Simulation summary

Within a learned potential (on structures that it relaxed and DFT didn't), orthorhombic ZnAl₂GeN₄ (space group Pmn2₁) (ion: Cu, by: interstitial, directions: 1) is found to have a lowest barrier to long-range interstitial Cu migration from a machine-learned interatomic potential of 0.48 eV.
monoclinic WSb₂O₆ (space group C2/m) was studied in HSE, where its theoretical direct band gap equals 2.52 eV and its theoretical band gap including spin-orbit coupling equals 2.52 eV. Experimentally, WSb2O6 (P-1) has a band gap of 2.42 eV (nanostructure, UV-vis absorption edge of a suspension).